Calculated properties

r2SCAN+D3(BJ) predicts that Re4S3Se4Te (Cm, No. 8) has a density of states within about 0.4 eV of the Fermi level of 0.280 states/eV per atom.
PET-OMAD-S+D3(BJ) (machine-learned potential) gives InGaPSb (Pmm2, No. 25) ((001) biaxial strain, ε = -1.6%) a volume of 25.6 Å³ per atom.
DFT-PBE predicts that RbAu (Pm-3m, No. 221) has a Poisson's ratio (Hill average) of 0.207, a longitudinal speed of sound in a polycrystal of 1.759 km/s, a transverse speed of sound in a polycrystal of 1.069 km/s and an elastic Debye temperature of 106.6 K.
MACE-MPA-0 (machine-learned potential) predicts that KScHf2O6 (Amm2, No. 38) has a volume of 14.1 Å³ per atom.
DFT-PBE gives MgHgZn2S4 (P3m1, No. 156) (remark: doubtful) a mean electronic relative permittivity of 6.170 and a long-wavelength refractive index (mean over directions) of 2.484.
DFT-PBEsol gives Nb2CN (R-3m, No. 166) (+0.8% [0001] uniaxial strain) a density of states within about 0.2 eV of the Fermi level of 0.317 states/eV per atom, a mean Fermi velocity of 7.188 10⁵ m/s, an energy relative to the unstrained cell of 0.877 meV/atom and a uniaxial stress, positive in tension of 3.193 GPa.
DFT (LDA) predicts that WCl6 (Im-3m, No. 229) (biaxially strained by +1% in the (001) plane, cell otherwise fixed) has an energy relative to the unstrained cell of -0.324 meV/atom and a mean in-plane stress, positive in tension of 0.312 GPa.
DFT-PBEsol gives Pb2ZrHfO6 (I4mm) (on the lattice of Pb2ZrTiO6) an electron effective mass of 0.30 electron masses.
PET-OMAD-S+D3(BJ) (machine-learned potential) predicts that ZrRuN2 (R-3m) (+2% biaxial strain in the (0001) plane) has an energy relative to the unstrained cell of 18.32 meV/atom and a mean in-plane stress, positive in tension of 12.77 GPa.
CHGNet 0.3.0 (machine-learned potential) gives SiO2 (P6_222, No. 180) (+3% [1-100] uniaxial strain) a volume of 14.2 Å³ per atom. As measured, unstrained SiO2 (P6222) has a volume of 13.23 Å³/atom (diffraction).
MACE-MPA-0 (machine-learned potential) gives FeSi (P6_3/mmc, No. 194) (wurtzite-type initial configuration) a volume of 14.9 Å³ per atom.
PET-OMat-S (machine-learned potential) predicts that InGaAlN3 (P3m1, No. 156) has a volume of 12.8 Å³ per atom.
DFT-PBEsol predicts that Al3PAsSb (Imm2, No. 44) (remark: doubtful) has an electron effective mass of 0.33 electron masses.
PBE+U predicts that Rb3PdCoO4 (Cmcm, No. 63) has a largest spin moment on one atom of 1.860 μB.
PET-OMat-S (machine-learned potential) gives cubic Li3Bi (Fm-3m) a volume of 19.0 Å³ per atom.
DFT (LDA) predicts that Se (P3_121, No. 152) ((0001) biaxial strain, ε = +2%) has a theoretical smallest direct gap of 0.451 eV. When unstrained Se (P3221) is measured, the smallest direct gap is 1.95 eV (at an unstated temperature).
DFT-PBEsol gives NbSiC2 (P3m1, No. 156) a density of 4.971 g/cm³, a mean distance to the nearest neighbour of 1.952 Å, a lattice constant a of 3.206 Å, a lattice constant c of 21.77 Å and a mean distance from the Nb site to its 4 nearest neighbours of 2.061 Å.
DFT-PBEsol predicts that AlB3N2As2 (P3m1, No. 156) has a volume of 11.0 Å³ per atom.
DFT-PBEsol predicts that rhombohedral BiFeO3 (R3c) (+2% uniaxial strain along [0001]) (remark: not the ground state; doubtful) has an energy relative to the unstrained cell of 1.339 meV/atom and a uniaxial stress, positive in tension of 2.048 GPa.
DFT-r2SCAN gives rock-salt SnSb (Fm-3m) (-1% uniaxial strain along [001]) (remark: without LO-TO splitting) a highest zone-center phonon of 91 cm⁻¹.
DFT-r2SCAN predicts that LaPb2TaO6 (C2/m, No. 12) ((001) biaxial strain, ε = +2.4%) has a theoretical band gap of 2.21 eV.
rVV10 gives C (Fd-3m, No. 227) a volume of 5.8 Å³ per atom. Measurements on it find a volume of 5.67 Å³/atom (313 K, diffraction).
DFT-PBEsol gives NiFe (Fmmm, No. 69) (-1% [100] uniaxial strain) a theoretical band gap of 0.00 eV.
HSE06@PBE gives Al3GaO6 (R-3) (+2% biaxial strain in the (0001) plane) a theoretical smallest direct gap of 6.176 eV. As measured, Al3GaO6 (alloy, R-3c) has a band gap of 7.88 eV (film, XPS energy-loss onset).